DFT results

Within DFT (r2SCAN), LaAuSi in Pmmm is found to have a cell volume per atom of 23.3 Å3/atom. tetragonal CuAuSn in I4/mmm, #139 (+1.5% biaxial strain in the (001) plane) was studied in r²SCAN+SOC, where its cell volume per atom equals 18.2 Å3/atom. Within DFT (PBEsol), tetragonal LaNiN in P4$_{2}$/mmc, #131 is found to have a cell volume per atom of 16.0 Å3/atom. cubic V$_{2}$MoCr in F-43m, #216 (+3% biaxial strain in the (001) plane) was studied in MS1, where its cell volume per atom equals 13.8 Å3/atom. Within DFT (r2SCAN), Sc2S3 in C2/m (-1.5% uniaxial strain along [010]) is found to have a cell volume per atom of 21.2 Å3/atom. Within hybrid DFT (HSE06), trigonal MgCd$_{3}$S$_{2}$Te$_{2}$ in P3m1, #156 is found to have a cell volume per atom of 29.7 Å3/atom. Within DFT (LDA), monoclinic C$_{3}$BrN in P2$_{1}$/m, #11 (at 3 GPa) is found to have a cell volume per atom of 14.3 Å3/atom. Within MS2, NaCO3 in R-3c is found to have a cell volume per atom of 12.4 Å3/atom. Within DFT (PBEsol), Rb2InBiI6 in R3 (at 4 GPa) is found to have a cell volume per atom of 36.7 Å3/atom. orthorhombic silicon disulfide was studied in r²SCAN+D3(BJ), where its cell volume per atom equals 24.1 Å3/atom. In experiments on SiS2 (Ibam), the volume is 24.96 Å³/atom (diffraction). trigonal Cd$_{2}$BeSeTe$_{2}$ in P3m1, #156 was studied in DFT (PBEsol), where its cell volume per atom equals 27.9 Å3/atom. Within PET-OMat-S (machine-learned potential), Ge6S2Se3Te in C2/m is found to have a cell volume per atom of 23.5 Å3/atom. tetragonal VPdNi$_{2}$Ge$_{2}$ in P4mm, #99 was studied in SevenNet-0 (machine-learned potential), where its cell volume per atom equals 13.7 Å3/atom. rhombohedral Ca$_{4}$Ga$_{2}$Al in R-3m, #166 was studied in SevenNet-0 (machine-learned potential), where its cell volume per atom equals 28.8 Å3/atom. 2H-aluminum phosphide (-1.6% biaxial strain in the (0001) plane) was studied in PET-OMat-S (machine-learned potential), where its cell volume per atom equals 20.4 Å3/atom. Within DFT (r2SCAN), rhombohedral Ca$_{2}$BN$_{2}$Cl in R-3m, #166 is found to have a cell volume per atom of 17.6 Å3/atom. In the lab, Ca2BN2Cl (Pnma) shows a volume of 16.94 Å³/atom (diffraction). monoclinic GeHfO$_{4}$ in P2$_{1}$/c, #14 was studied in r²SCAN+D3(BJ)-ATM, where its cell volume per atom equals 10.8 Å3/atom. Experiment gives GeHfO4 (I41/a) a volume of 10.34 Å³/atom (diffraction). trigonal SnSi$_{5}$C$_{4}$Ge$_{2}$ in P3m1, #156 was studied in HSEsol, where its cell volume per atom equals 14.1 Å3/atom. PbS2 in Pnnm was studied in DFT (r2SCAN), where its cell volume per atom equals 28.2 Å3/atom. Within r²SCAN-L, PtRhB2 in I-4m2 (at 4.5 GPa) is found to have a cell volume per atom of 13.2 Å3/atom. Within TPSS, tetragonal ScZrP in P4/nmm, #129 is found to have a cell volume per atom of 18.9 Å3/atom. HfTaNbAu in F-43m was studied in OFR2, where its cell volume per atom equals 18.0 Å3/atom. monoclinic Ba$_{3}$Sr$_{3}$O$_{2}$S$_{4}$ in Cm, #8 was studied in DFT (r2SCAN), where its cell volume per atom equals 26.5 Å3/atom. Within PET-OMAD-S+D3(BJ) (machine-learned potential), rhombohedral AuIrS$_{2}$ in R-3m, #166 (+2% uniaxial strain along [0001]) is found to have a cell volume per atom of 18.3 Å3/atom. triclinic Cs$_{3}$RbPd$_{2}$Te$_{3}$Se in P1, #1 was studied in DFT (PBEsol), where its cell volume per atom equals 34.9 Å3/atom. Within HSE12s, hexagonal Ti$_{6}$AlSiC$_{4}$ in P-6m2, #187 is found to have a cell volume per atom of 12.1 Å3/atom. tetragonal AuMg$_{4}$ in I4/mmm, #139 was studied in HSEsol (remark: doubtful: it relaxed to a cell whose proportions differ from the given one's by over 8%), where its cell volume per atom equals 20.1 Å3/atom. CoNi5 in P4/mmm (-0.8% uniaxial strain along [110]) was studied in MEAM (force field), where its cell volume per atom equals 10.9 Å3/atom. tetragonal Ta$_{2}$Co in I4/mcm, #140 was studied in SevenNet-l3i5 (machine-learned potential), where its cell volume per atom equals 15.6 Å3/atom. Experiment gives Ta2Co (I4/mcm) a volume of 15.49 Å³/atom (diffraction). ω-niobium in P6/mmm, #191 (-1.5% uniaxial strain along [1-100]) was studied in hybrid DFT (HSE06), where its cell volume per atom equals 18.1 Å3/atom. Experimentally, unstrained Nb (Im-3m) has a volume of 17.98 Å³/atom (diffraction). Within DFT (PBEsol), monoclinic SbTe$_{5}$ in P2/m, #10 is found to have a cell volume per atom of 31.3 Å3/atom. Within DFT (PBEsol), monoclinic V$_{4}$Mo$_{2}$N$_{3}$ in C2, #5 is found to have a cell volume per atom of 10.8 Å3/atom.